Simulation summary

* RbMg4YSb4 in P2/m: SevenNet-l3i5 (machine-learned potential) mean atomic volume 30 A^3/atom
* B1 scandium nitride: MS2 mean atomic volume 11 A^3/atom [experimental value: volume = 11.46 Å³/atom (diffraction)]
* ZrHfGe2Si2 in #5: PET-OMat-S (machine-learned potential) mean atomic volume 17 A^3/atom
* Hf3SnZr4S16 in #12: rev-vdW-DF2 mean atomic volume 22 A^3/atom
* alpha-quartz-type beryllium fluoride: r2SCAN mean atomic volume 11 A^3/atom [experimental value: volume = 11.21 Å³/atom (100 K, diffraction)]
* ordered Mg0.5Zn0.5O in #8: PBEsol mean atomic volume 12 A^3/atom
* silicon-I: PBE mean atomic volume 20 A^3/atom [experimental value: volume = 20.02 Å³/atom (diffraction)]
* TiNbP2 in #44: PBE mean atomic volume 16 A^3/atom
* chromium nitride (CrN) in #187: PBEsol mean atomic volume 8 A^3/atom [experimental value: CrN (Fm-3m): volume = 8.92 Å³/atom (diffraction)]
* YHg in Pm-3m: SevenNet-0 (machine-learned potential) mean atomic volume 26 A^3/atom [experimental value: volume = 24.96 Å³/atom (diffraction)]
* Sn3Ge3SeS2Te3 in #8: PET-OMAD-S (machine-learned potential) mean atomic volume 26 A^3/atom
* rock-salt hafnium nitride: LDA mean atomic volume 11 A^3/atom [experimental value: volume = 11.53 Å³/atom (diffraction)]
* strontiofluorite (strontium fluoride): SevenNet-0 (machine-learned potential) mean atomic volume 17 A^3/atom [experimental value: volume = 16.26 Å³/atom (diffraction)]
* MgZnCd6S3Se5 in #8: PET-OMat-S (machine-learned potential) mean atomic volume 27 A^3/atom
* ordered GaAs0.75P0.25 in #215: PBEsol+D3(BJ) mean atomic volume 22 A^3/atom
* Si2CGe in #156: PET-OMat-S (machine-learned potential) mean atomic volume 15 A^3/atom
* ZrTiSi2 in Pmc21: PBEsol mean atomic volume 16 A^3/atom
* K5Sr2As3 in #139: PBE+D3(BJ) mean atomic volume 35 A^3/atom
* HfCoNiSi2 in I-4m2: PET-OMat-S (machine-learned potential) mean atomic volume 13 A^3/atom
* C15 ZrZn2: PET-OMat-S (machine-learned potential) mean atomic volume 17 A^3/atom [experimental value: volume = 16.86 Å³/atom (diffraction)]
* Cd4SnSiO8 in C2/m: SevenNet-0 (machine-learned potential) mean atomic volume 14 A^3/atom
* GeSc2TiO6 in R3: LDA mean atomic volume 11 A^3/atom
* sphalerite-type cadmium telluride: bond-order (force field) mean atomic volume 34 A^3/atom [experimental value: volume = 34.01 Å³/atom (diffraction)]
* cubic lanthanum aluminate: PBEsol mean atomic volume 11 A^3/atom [experimental value: volume = 11.08 Å³/atom (diffraction)]
* L12 Pd3Au in Pm-3m: r2SCAN mean atomic volume 16 A^3/atom
* ZrTi3S7O in #8: SevenNet-0+D3(BJ) (machine-learned potential) mean atomic volume 20 A^3/atom
* TaNbWSe2S4 in #8: PBE+D3(BJ) mean atomic volume 19 A^3/atom
* 3C-gallium phosphide: LAK mean atomic volume 21 A^3/atom [experimental value: volume = 20.24 Å³/atom (diffraction)]
* PbHgTe2 in R3m: r²SCAN+D3(BJ) mean atomic volume 38 A^3/atom
* HfTa3Nb2N6 in Cm: SevenNet-0 (machine-learned potential) mean atomic volume 11 A^3/atom
* tetragonal lead titanate in #99: PBEsol mean atomic volume 13 A^3/atom [experimental value: volume = 12.63 Å³/atom (diffraction)]
* Al4PAsSb2 in #8: r2SCAN mean atomic volume 25 A^3/atom